Simulation summary

Crystal	Space group	System	Functional	Debye temperature derived from elastic moduli [K]	experiment
copper indium ditelluride (CuInTe₂)	No. 31	-	r2SCAN	194.3	CuInTe2 (I-42d): Debye temperature = 195 K (calorimetric, specific heat)
MgCdZnSe₃	No. 186	under 6 GPa	PBEsol	180.5	-
Hf3Nb3Pt2	Pmm2	on the lattice of Ta3Nb3Pt2	PBEsol	343.7	-
NiAgCu₆	No. 25	-	PET-OMat-S (machine-learned potential)	315.0	-
Sc₄InSeS₂	No. 10	-	PBEsol	371.8	-
Ni₂Ru₃	No. 71	-	r2SCAN	503.6	-
USb	Pm-3m	-	r2SCAN	182.2	-
Ag₂CaSiSSe₃	No. 8	-	r2SCAN	164.4	-